First-principles data

| crystal | space group | case | functional | calculated band gap [eV] | observed |
|---|---|---|---|---|---|
| monoclinic Hf5SSe8Te | Cm | two-dimensional crystal, 1 layer | HSE03 | 1.00 | - |
| tetragonal NiAl5(110) slab | P4/mmm | 9.9 Å film | HSE06 | 0.00 | - |
| Mg3BeCd2Se6 | P1 | - | HSE06 | 2.85 | - |
| tetragonal Heusler MnRh2Sb(100) slab | - | 6.1 Å film | HSE06 | 0.00 | - |
| Au7Zn2Ga2 | Imm2 | (010) surface, 18.5 Å film | HSE06 | 0.00 | - |
| scheelite-type HoVO4(001) slab | - | 11.1 Å film | HSE06 | 4.25 | bulk HoVO4 (I41/amd): band gap = 3.79 eV (optical absorption) |
| hexagonal Sc3Pt2Ag3(10-10) slab | P-62m | 12.5 Å film | HSE06 | 0.00 | - |
| tetragonal TiVC | I-42d | - | v2-sregTM | 0.00 | - |